DFT results

BaSrZnTeO6 (space group F-43m) / DFT-PBE / V/N: 14 Å^3/atom
TiWO4 (space group Pc) / PET-OMat-S (machine-learned potential) / V/N: 11 Å^3/atom
ε-Ti2N / SevenNet-0 (machine-learned potential) / V/N: 12 Å^3/atom; vs lab value: volume = 12.37 Å³/atom (diffraction)
Cs2TlInF6 (space group Fm-3m) / PBEsol+D3(BJ) / V/N: 20 Å^3/atom